Simulation summary

wurtzite CdS (P63mc), +2% biaxial strain parallel to (10-10) by HSE06@PBE -> calculated energy gap 2.0 eV [experimental value: unstrained CdS (hexagonal (wurtzite), P63mc): band gap = 2.44 eV (powder, UV-Vis diffuse reflectance)]
RbZn2BO3Br2 (R32) by AM05 -> calculated energy gap 4.0 eV [experimental value: optical gap = 5.79 eV (UV absorption edge)]